B2 NiGa (Pm-3m): calculated and measured properties

Lattice constant a. Calculations give 2.873 Å with DFT (PBEsol), 2.899 Å with vdW-DF3-opt2, 2.882 Å with PBE+D3, 2.862 Å with r2SCAN+D3, 2.923 Å with LAK, 2.841 Å with DFT-LDA, 2.878 Å with r2SCAN meta-GGA, 2.945 Å with RPBE, 2.882 Å with PBE0, 2.927 Å with B3LYP, 3.019 Å with vdW-DF2, 2.884 Å with HSE06 hybrid DFT, 2.934 Å with rVV10 and 2.919 Å with DFT (PBE). In the lab it is 2.879 Å (β, CsCl type) and 2.89 Å (CsCl type).

Formation energy. Calculations give -0.33 eV/atom with BEEF-vdW, -0.357 eV/atom with optB86b-vdW, -0.361 eV/atom with r2SCAN meta-GGA, -0.449 eV/atom with PBE0, -0.427 eV/atom with DFT-LDA, -0.372 eV/atom with rev-vdW-DF2, -0.416 eV/atom with PBE+D3, -0.117 eV/atom with vdW-DF2, -0.388 eV/atom with vdW-DF-cx, -0.44 eV/atom with HSE06 hybrid DFT, -0.45 eV/atom with revTPSS, -0.38 eV/atom with r2SCAN+rVV10, -0.33 eV/atom with BEEF-vdW, with its ensemble's spread and -0.413 eV/atom with DFT (PBEsol). Experiment gives -89.81 kJ/mol, or -0.4654 eV/atom (formation enthalpy, powder, 298 K, direct synthesis calorimetry) and -89.7 kJ/mol, or -0.465 eV per atom (formation enthalpy, give or take 0.02, by high-temperature direct synthesis calorimetry).